Computed values

At the SCAN level, layered hexagonal ScN shows a mean atomic volume of 13 Å³/atom. As measured, ScN (Fm-3m) has a volume of 10.94 Å³/atom (diffraction). According to HSE03, trigonal Y2O2S has a theoretical energy band gap of 3.9 eV. In experiments on it, the band gap is 4.8 eV. According to PET-MAD-S 1.6 (machine-learned potential), In5GaAl2As6Sb2 (space group #6) has an enthalpy of formation of -0.4 eV/atom. At the GFN1-xTB (tight binding) level, SiSn (space group P63mc) (+1% uniaxial strain along [1-100]) (remark: without LO-TO splitting) shows a highest optical phonon frequency at Γ of 360 cm^-1. At the MACE-MPA-0+D3(BJ) (machine-learned potential) level, MoSSe (space group #164) shows a bulk modulus of 69 GPa. According to EAM (force field), CoFe2Ni (space group #25) has a bulk modulus of 146 GPa. At the r2SCAN+D4 level, alpha-cristobalite SiO2 (external pressure of 12 GPa) shows a mean atomic volume of 10 Å³/atom. As measured, SiO2 (P41212) at ambient pressure has a volume of 14.35 Å³/atom (diffraction). According to LDA, YGa2 (space group #191) (under uniaxial strain of +3% in the [0001] direction, other dimensions fixed) (remark: without LO-TO splitting) has a highest optical phonon frequency at Γ of 283 cm^-1.